{"compound": "In7P3AsSb3", "space_group": "R3m", "method": "GGA-PBEsol", "remark": "without LO-TO splitting", "top zone-centre optical mode [cm⁻¹]": 306}
{"compound": "trigonal HgCd2SSe2", "space_group": "P3m1", "method": "r²SCAN", "hole effective mass (harmonic mean over directions) [mₑ]": 0.119}
{"compound": "1T-HfSe2", "system": "shear strain of +3.6% between the [1-100] and [11-20] directions", "method": "HSE06", "calculated E_gap [eV]": 0.98, "experiment": "unstrained HfSe2 (P-3m1): band gap 1.1 eV"}
{"compound": "BaSrO8", "space_group": "C2", "method": "OFR2", "atomic volume [Å3/atom]": 12.9}
{"compound": "hexagonal TiAgAl", "space_group": "P63/mmc", "method": "PBEsol+SOC", "calculated E_gap [eV]": 0.00}
{"compound": "monoclinic In4BAs2PSb2", "space_group": "Cm", "system": "biaxial ε∥ = -1.6%, (001) plane", "method": "GGA-PBEsol", "atomic volume [Å3/atom]": 25.9}
{"compound": "tetragonal WSiO4", "space_group": "I41md", "system": "using the RuWO4 cell parameters", "method": "r²SCAN", "remark": "without LO-TO splitting", "top zone-centre optical mode [cm⁻¹]": 689}
{"compound": "rhombohedral SrGeF", "space_group": "R-3m", "method": "SOGGA11", "remark": "doubtful: it relaxed to a cell whose proportions differ from the given one's by over 8%", "bulk modulus B [GPa]": 34}
{"compound": "cubic Au2S", "space_group": "Pn-3m", "system": "+1.6% axial strain in the [111] direction", "method": "CHGNet 0.3.0 (machine-learned potential)", "E_strain [meV atom⁻¹]": -0.139, "longitudinal stress in uniaxial tension (+) or compression (−) [GPa]": 0.009}
{"compound": "tetragonal Nb4N5", "space_group": "I4/m", "system": "biaxial ε∥ = -1.6%, (001) plane", "method": "PET-MAD-S 1.6 (machine-learned potential)", "atomic volume [Å3/atom]": 10.9, "experiment": "unstrained Nb4N5 (I4/m): volume 11.28 Å³/atom (diffraction)"}
{"compound": "orthorhombic HfSiC2", "space_group": "Pmc21", "method": "BLYP", "electron band mass [mₑ]": 0.98}
{"compound": "cubic ZrNbAl4", "space_group": "F-43m", "method": "MACE-MPA-0 (machine-learned potential)", "remark": "without LO-TO splitting", "top zone-centre optical mode [cm⁻¹]": 488}
{"compound": "orthorhombic Ba2CoO3", "space_group": "Immm", "method": "GGA-PBEsol", "lowest ω_opt(Γ) (< 0 if imaginary) [cm⁻¹]": 84.86}
{"compound": "tetragonal ordered CdS0.5Te0.5", "space_group": "P-4m2", "method": "r²SCAN", "atomic volume [Å3/atom]": 30.1}
{"compound": "tetragonal Y3PdLiAg", "space_group": "I4/mmm", "method": "MACE-MPA-0 (machine-learned potential)", "polycrystalline shear wave velocity [km/s]": 2.125, "Debye temperature from elastic constants [K]": 246.2}
{"compound": "cubic ordered Ti0.25Zr0.75", "space_group": "Pm-3m", "method": "EAM (force field)", "atomic volume [Å3/atom]": 21.7}
{"compound": "trigonal BaTa2Se6", "space_group": "P-31m", "method": "HSE12s", "atomic volume [Å3/atom]": 30.2}
{"compound": "Hg2Zn3SSe4", "space_group": "R3m", "method": "r2SCAN+SOC", "calculated minimum direct energy gap [eV]": 0.244}
{"compound": "tetragonal GaNbO4", "space_group": "I-4m2", "method": "GGA-PBEsol", "lowest ω_opt(Γ) (< 0 if imaginary) [cm⁻¹]": 127.9, "Tr(κL)/3 at 300 K [W m⁻¹ K⁻¹]": 6.575, "phonon thermal conductivity κph in the plane normal to c at 300 K [W m⁻¹ K⁻¹]": 8.508, "lattice thermal conductivity κL along c at 300 K [W m⁻¹ K⁻¹]": 2.710, "orientation-averaged phonon thermal conductivity at 300 K for isotopically pure material [W m⁻¹ K⁻¹]": 6.583, "direction-averaged optical dielectric constant": 5.431}
{"compound": "Mg2HgZnS4", "space_group": "P3m1", "method": "LDA", "calculated minimum direct energy gap [eV]": 1.090}
{"compound": "rhombohedral BeHg3TeS3", "space_group": "R3m", "method": "GGA-PBEsol", "calculated E_gap [eV]": 0.37}
{"compound": "tetragonal LaAgSi", "space_group": "I41md", "system": "using the LaZnSi cell parameters", "method": "HSE06", "calculated E_gap [eV]": 0.00}
{"compound": "orthorhombic NbZr2C", "space_group": "Cmcm", "method": "HSE06", "lowest ω_opt(Γ) (< 0 if imaginary) [cm⁻¹]": 82.64}
{"compound": "FePd2Cu", "space_group": "P4/mmm", "system": "-0.75% uniaxial strain along [001]", "method": "rev-vdW-DF2", "atomic volume [Å3/atom]": 13.5}
{"compound": "tetragonal Mo2NbSb", "space_group": "P42/mmc", "method": "PET-MAD-S 1.6 (machine-learned potential)", "G_VRH [GPa]": 105.0, "E_Hill [GPa]": 266.3, "C11 [GPa]": 380.2, "C12 [GPa]": 98.08, "C13 [GPa]": 106.0, "C33 [GPa]": 340.8}
{"compound": "monoclinic SrAl4S7", "space_group": "C2/c", "system": "-2% axial strain in the [010] direction", "method": "r²SCAN", "atomic volume [Å3/atom]": 24.1}
{"compound": "rhombohedral ordered Sn0.5Ge0.25Si0.25", "space_group": "R3m", "method": "HSE06", "calculated E_gap [eV]": 0.00}
{"compound": "orthorhombic BeZnTe2", "space_group": "Pmn21", "system": "-2.4% axial strain in the [001] direction", "method": "r2SCAN0", "calculated E_gap [eV]": 3.38}
{"compound": "monoclinic Zr2ScFe3Pt6", "space_group": "C2/m", "method": "PET-OMat-S (machine-learned potential)", "atomic volume [Å3/atom]": 15.6}
{"compound": "triclinic K6B2Sb2AsP", "space_group": "P1", "method": "PBEsol+D3(BJ)", "remark": "doubtful: it includes the strain energy of another functional's geometry", "ΔH_mix relative to K6B2AsP3 (P1) and K6B2Sb3As (P1) [meV atom⁻¹]": -0.647}
{"compound": "monoclinic ordered Zn0.5Cd0.5Se", "space_group": "Cm", "system": "at 1 GPa", "method": "HSE06", "atomic volume [Å3/atom]": 25.5}
{"compound": "orthorhombic SrMgSi", "space_group": "Pnma", "method": "r²SCAN", "Debye temperature from elastic constants [K]": 380.3}